Simulation summary

Within rev-vdW-DF2, Pt2InSb (Pmn21) (on the lattice of Pt2InAs) is found to have a calculated energy gap of 0.00 eV.

Within rev-vdW-DF2, ZnCl₂ (R-3m) is found to have a calculated energy gap of 4.03 eV.

Within MACE-MPA-0 (machine-learned potential), Fe₃CoNi₈ (Pmmm) (-0.75% biaxial strain in the (100) plane) is found to have a strain energy Es of 1.128 meV/atom and an average in-plane stress (σxx + σyy)/2 (tensile > 0) of -2.204 GPa.

Within GW (G₀W₀@LDA), ordered In₀.₅Ga₀.₅N (P3m1) is found to have a calculated minimum direct energy gap of 1.014 eV. Experimentally, In0.5Ga0.5N (alloy, wurtzite, P63mc) has a band gap of 1.75 eV (film, 295 K, optical absorption).